CHGNet 0.3.0 (machine-learned potential) predicts that SiGe [P21/m] (-2.4% biaxial strain in the (001) plane) has a lowest zone-center optical phonon frequency (negative if imaginary) of 32.31 cm-1.

PBE+D3(BJ) gives SnTaS4 [P3m1] an average volume per atom of 20.7 Å³ per atom.

DFT (r2SCAN) gives In7As6Sb [R3m] (remark: doubtful: it includes the strain energy of another functional's geometry) an E_f of -0.35 eV atom⁻¹.

DFT (r2SCAN) predicts that CoPdNi6 [P4/mmm] has a mass density of 9.595 g/cm^3, a mean nearest-neighbour (NN) spacing of 2.461 angstrom, a cell parameter a of 3.577 angstrom, a lattice parameter c of 7.000 angstrom and a mean bond length between the Co site and its 12 nearest neighbours of 2.469 angstrom.

DFT (PBE) predicts that ordered Hf0.25Zr0.25Ti0.5O2 [C222] (ε_biax = +2% in the (100) plane) has an average volume per atom of 13.2 Å³ per atom.

DFT (PBE) gives AgCuCl2 [R-3m] (at 16 GPa) an average volume per atom of 15.7 Å³ per atom.

SCAN predicts that AuPd4 [R-3m] has a N(E) within ~0.2 eV of EF of 1.563 states/eV per atom.

MACE-MPA-0 (machine-learned potential) predicts that Mg7Ta [Fm-3m] (+2% axial strain in the [001] direction) has an average volume per atom of 21.1 Å³ per atom.

optB88-vdW predicts that Au3Cu [Pm-3m] (remark: doubtful) has a N(E) within ~0.2 eV of EF of 0.263 states/eV per atom.

DFT (PBEsol) gives cubic Ag2O a lowest zone-center optical phonon frequency (negative if imaginary) of 43.69 cm-1.

DFT (PBE) gives Ge2SiC [R3m] (at 3 GPa) an average volume per atom of 15.7 Å³ per atom.

EAM (force field) predicts that PtNi4 [R-3m] has a lowest zone-center optical phonon frequency (negative if imaginary) of 58.84 cm-1.

DFT (PBEsol) gives TaTe4 [P4/mcc] (ε_biax = -2.4% in the (001) plane) a cell parameter a of 6.332 angstrom, a lattice parameter c of 6.812 angstrom, a mass density of 8.407 g/cm^3, a mean nearest-neighbour (NN) spacing of 2.851 angstrom, a minimum first-shell distance around Te of 2.851 angstrom and a largest Te–ligand distance in the first coordination shell of 3.234 angstrom. Experiment gives unstrained TaTe4 (P4/mcc) a = 6.51, c = 6.81 Å (powder X-ray diffraction).

RPBE predicts that Cu2NiSn [F-43m] has a theoretical energy gap of 0.00 eV.

DFT (PBEsol) predicts that ZnGePAs [P3m1] has an E_f of -0.11 eV atom⁻¹.

DFT (PBEsol) predicts that GdIn [Pm-3m] (in the CaIn lattice) has a theoretical energy gap of 0.00 eV.

DFT (PBEsol) gives ordered TiGe0.5Si0.5 [C222] an average volume per atom of 16.0 Å³ per atom.

vdW-DF-cx gives ordered In0.25Ga0.75Te0.375Se0.625 [P3m1] a theoretical energy gap of 0.30 eV.

AM05 predicts that Pb7S4Se3 [R-3m] (remark: doubtful: the gap is so narrow that the bands may be inverted) has a hole effective mass mh* harmonically averaged over directions of 0.100 m₀.

DFT (PBE) gives VReIr6 [P-6m2] (+1.5% biaxial strain in the (10-10) plane) an average volume per atom of 14.6 Å³ per atom.

DFT (PBE) gives ordered MgS0.5Se0.5 [P-4m2] a second-order elastic constant C33 of 62.32 GPa, a second-order elastic constant C44 of 26.06 GPa, an isotropic Poisson ratio (VRH) of 0.341, an aggregate compressional wave velocity VP of 5.280 km s⁻¹, an aggregate shear-wave velocity VS of 2.592 km s⁻¹ and a Debye temperature from elastic constants of 296.8 K.

DFT (PBE) gives NiIn3 [P63/mmc] a N(E) within ~0.2 eV of EF of 0.514 states/eV per atom.

MACE-MPA-0 (machine-learned potential) predicts that BaCaNb2O6 [Fm-3m] (on the lattice of BaSrNb2O6) has a B0 of 156 GPa.

rev-vdW-DF2 predicts that Sn2SbVO6 [Amm2] (in the Sn2SbNbO6 lattice) (remark: doubtful) has a conduction-band effective mass of 0.49 m₀.

PBEsol+D3(BJ) gives BaCaAsI [Pmm2] a conduction-band effective mass of 0.31 m₀.

SCAN predicts that AuFeSe2 [R3m] has a net magnetic moment μ of 1.04 μ_B/atom.

DFT (r2SCAN) predicts that Hf3Mo3Sn2 [R32] (ε_biax = -1.2% in the (11-20) plane) has a lattice parameter c of 9.006 angstrom, a mass density of 11.87 g/cm^3, a mean nearest-neighbour (NN) spacing of 2.712 angstrom, a minimum first-shell distance around Hf of 2.627 angstrom, a largest Hf–ligand distance in the first coordination shell of 3.379 angstrom and a lattice strain perpendicular to the (11-20) planes of 1.298 %.

DFT (PBE) predicts that Mg2AsBr [R3m] has an E_f of -0.76 eV atom⁻¹.

DFT (PBE) gives HfMoN2 [P-6m2] an average volume per atom of 10.9 Å³ per atom.

TPSS predicts that rock salt CrN [Fm-3m] (remark: not the ground state) has a net magnetic moment μ of 1.34 μ_B/atom.

SevenNet-l3i5+D3(BJ) (machine-learned potential) predicts that spinel Hf3N4 has a G_VRH of 63.98 GPa, an E_VRH of 173.0 GPa, a second-order elastic constant C11 of 248.4 GPa, a second-order elastic constant C12 of 167.5 GPa and a second-order elastic constant C44 of 86.97 GPa.

DFT (PBE) predicts that ordered Mg0.2Zn0.8S0.8Se0.2 [R3m] (+4.5% axial strain in the [0001] direction) has a theoretical lowest direct band-gap energy E_dir of 1.334 eV.